Simulation summary

PBE gives Hg2PbP2 (space group Cmcm) a mean atomic volume of 23.7 Å^3/atom.
PBE+D3(BJ) predicts that ordered WS1.5Te0.5 (space group Pmc21, orthorhombic) (uniaxial [100] strain of -3.6%) has a mean atomic volume of 18.8 Å^3/atom.
MACE-MPA-0 (machine-learned potential) gives N7Nb6Ta (space group P-6m2, hexagonal) (-1.2% (0001) biaxial strain) a mean atomic volume of 10.7 Å^3/atom.
PBE predicts that As3SbSeTe5 (space group Cm) has a mean atomic volume of 30.6 Å^3/atom.
PBE predicts that ordered Mg0.75Zn0.25O (space group Imma, orthorhombic) has a mean atomic volume of 9.7 Å^3/atom.
r²SCAN gives ordered CdSe0.75Te0.25 (space group P3m1, trigonal) a mean atomic volume of 30.4 Å^3/atom.
LDA predicts that ordered Cd0.25Mg0.5Zn0.25S0.75Se0.25 (space group Cm, monoclinic) has a mean atomic volume of 22.7 Å^3/atom.
MACE-MPA-0 (machine-learned potential) predicts that ordered Hf0.75Ti0.25Si (space group Cmmm, orthorhombic) has a mean atomic volume of 18.3 Å^3/atom.
r²SCAN gives Ni (space group P63/mmc, hexagonal) a mean atomic volume of 10.5 Å^3/atom. Measurements on Ni (Fm-3m) find a volume of 10.94 Å³/atom (293 K, diffraction).
PBE gives AsBGaSb (space group Pmm2, orthorhombic) (uniaxial [100] strain of -1.5%) a mean atomic volume of 20.9 Å^3/atom.
r²SCAN+D3(BJ) predicts that ordered SnS1.5Se0.5 (space group Cm, monoclinic) has a mean atomic volume of 23.9 Å^3/atom.
LDA predicts that ordered Ge0.5Si2.5N4 (space group Pm, monoclinic) (-2.4% (010) biaxial strain) has a mean atomic volume of 10.2 Å^3/atom.
PBEsol gives N2VW (space group Pmm2, orthorhombic) (+1.6% (001) biaxial strain) a mean atomic volume of 9.5 Å^3/atom.
LAK gives rock-salt InTe a mean atomic volume of 32.6 Å^3/atom. Experimentally, it has a volume of 29.22 Å³/atom (diffraction).
PBEsol gives ordered HfGe0.5Si0.5O4 (space group I-4, tetragonal) (+1.2% (110) biaxial strain) a mean atomic volume of 10.0 Å^3/atom.
r²SCAN predicts that IrPtRu3Si5 (space group P4mm, tetragonal) has a mean atomic volume of 13.0 Å^3/atom.
PBEsol predicts that CNTi4 (space group I-4m2, tetragonal) (uniaxial [100] strain of +1%) has a mean atomic volume of 12.8 Å^3/atom.
PBEsol gives CdSnO3 (space group R32) (-0.8% biaxial strain in the (11-20) plane) a mean atomic volume of 12.9 Å^3/atom.
PBEsol predicts that TlGeI3 (space group R3m) has a mean atomic volume of 39.5 Å^3/atom.
PBE gives Ru3Ta (space group Pm-3m, cubic) a mean atomic volume of 14.8 Å^3/atom.
PBE+rVV10L gives ordered TiSe1.5Te0.5 (space group P3m1, trigonal) a mean atomic volume of 23.7 Å^3/atom.
PET-OMat-S (machine-learned potential) predicts that CoNiSi6Ti (space group P3m1, trigonal) (pressure: 2.5 GPa) has a mean atomic volume of 14.0 Å^3/atom.
PBE gives Cu2S (space group Cmcm, orthorhombic) a mean atomic volume of 16.9 Å^3/atom. Experiment gives Cu2S (P43212) a volume of 15.02 Å³/atom (diffraction).
PBE+U predicts that Cs2F5V (space group Cmcm, orthorhombic) has a mean atomic volume of 22.1 Å^3/atom.
EAM (force field) gives B2 MgAg (space group Pm-3m) (-1.5% biaxial strain in the (001) plane) a mean atomic volume of 19.7 Å^3/atom. Experiment gives unstrained MgAg (Pm-3m) a volume of 18.00 Å³/atom (diffraction).
PBEsol gives TlPbClI2 (space group P4/mmm) a mean atomic volume of 42.4 Å^3/atom.
PET-OMat-S (machine-learned potential) gives Co3CuNi4 (space group P4mm, tetragonal) (uniaxial [100] strain of +2%) a mean atomic volume of 11.0 Å^3/atom.
r²SCAN+D3(BJ) gives ordered Ga0.625Al0.375Se (space group P3m1, trigonal) (-2% (0001) biaxial strain) a mean atomic volume of 23.9 Å^3/atom.
PET-OMAD-S (machine-learned potential) gives Mg2AuAg (space group Fm-3m) (-3% biaxial strain in the (111) plane) a mean atomic volume of 16.7 Å^3/atom.
rVV10 predicts that Bi8Se3Te (space group P3m1) has a mean atomic volume of 33.6 Å^3/atom.
PET-OMAD-S+D3(BJ) (machine-learned potential) predicts that ordered CaCl1.5Br0.5 (space group P-6m2, hexagonal) has a mean atomic volume of 33.1 Å^3/atom.
PBE predicts that N3NbTiV (space group P-6m2, hexagonal) (P-6m2 configuration, 0% heteroatomic pairs) has a mean atomic volume of 9.8 Å^3/atom.